Calculations on ZrCoNiZn [F-43m] with PET-OMat-S (machine-learned potential) yield a G_VRH of 36.83 GPa, an E_VRH of 101.7 GPa, a C11 of 160.8 GPa, a C12 of 132.2 GPa, a C44 of 67.99 GPa and a Poisson's ratio (Voigt–Reuss–Hill average) of 0.380.
With LDA, we obtain for full-Heusler Co2MnSn a formation enthalpy of -0.06 eV/atom. Experimentally, it has a formation enthalpy of -62.41 kJ/mol (powder, 298 K, high-temperature direct synthesis calorimetry).